BaMgTe2O7 (Ama2) was studied in HSE, where its volume equals 14.2 Å³ per atom. When BaMgTe2O7 (Ama2) is measured, the volume is 14.04 Å³/atom (296 K, diffraction).
PbSi3 (P-4m2) was studied in r²SCAN, where its formation energy equals 0.29 eV per atom.
Within G₀W₀@r²SCAN (with r²SCAN's spin-orbit coupling added), zircon-type ScAsO4 (I41/amd) is found to have a calculated least direct gap by G0W0 with spin-orbit coupling of 6.86 eV and a calculated excess of the least direct gap over the band gap by G0W0 with spin-orbit coupling of 0.00 eV.
MgZrN2 (I4_1/amd) was studied in HSE, where its calculated least direct gap equals 1.59 eV.
Within HSE, Ba3MgTa2O9 (barium magnesium tantalum oxide) (P6_3/mmc) is found to have a calculated band gap of 5.18 eV.
Within GGA-PBEsol, AgAlTe2 (I-42d) (temperature: 300) is found to have a lattice thermal conductivity in its best direction at 300 K by the Boltzmann equation in PBEsol of 2.22 W/(m K), a mean lattice thermal conductivity with one isotope of each element at 300 K by the Boltzmann equation in PBEsol of 2.17 W/(m K), a share of the heat-carrying phonons' scattering that is by four-phonon collisions at 300 K by the Boltzmann equation in PBEsol of 25.4 %, a free path beyond which half of the heat is carried at 300 K by the Boltzmann equation in PBEsol of 87.1 nm, a lattice thermal conductivity along a at 300 K by the Boltzmann equation in PBEsol of 2.22 W/(m K) and a lattice thermal conductivity along b at 300 K by the Boltzmann equation in PBEsol of 2.22 W/(m K).
Zr2InN MAX phase was studied in r²SCAN with the coupling to phonons, where its Sommerfeld coefficient γ in r2SCAN, with any correction for spin-orbit coupling equals 5.50 mJ/(mol K²).
Within an independent-particle absorption spectrum (r²SCAN, shifted to HSE06's gap), LiCu5I6 (C2) is found to have a calculated height of the onset of absorption above the band gap of 0.04 eV, a birefringence at 589 nm of 0.003 and a refractive index at 589 nm of 2.30.
Mg3BN3 (magnesium boronitride) (P6_3/mmc) was studied in strained cells' levels (r²SCAN, without spin-orbit coupling), where its holes' deformation potential equals 2.0 eV.
SrMn(SeO3)2 (P2_1/c) was studied in r²SCAN+U with the gap of HSE06, with independent particles, where its film's extinction coefficient k at 248 nm equals 0.07 and its film's refractive index n at 248 nm equals 2.09.
NbReSi (P-62m) was studied in G₀W₀@r²SCAN, where its lifetime of electrons at 2 eV by G0W0 equals 5.6 fs, its inelastic mean free path of electrons at 2 eV by G0W0 equals 1.4 nm, its inelastic mean free path of electrons at 5 eV by G0W0 equals 0.7 nm, its lifetime of holes at 2 eV by G0W0 equals 12.5 fs and its inelastic mean free path of holes at 2 eV by G0W0 equals 2.8 nm.
Within r²SCAN, AuSn5As4 (I4/mmm) is found to have a net magnetic moment of 0.00 μB per atom.
Within r²SCAN+rVV10, InTe5 (Cm) is found to have a bulk modulus of 42 GPa.
Al5Sb3Te3 (Pmm2) was studied in r²SCAN, where its bulk modulus equals 39 GPa.
Within optB86b-vdW, ZrBi2H (R3m) is found to have a formation energy of -0.34 eV per atom.
CsKTiO3 (C2/c) was studied in r²SCAN, where its volume equals 18.0 Å³ per atom.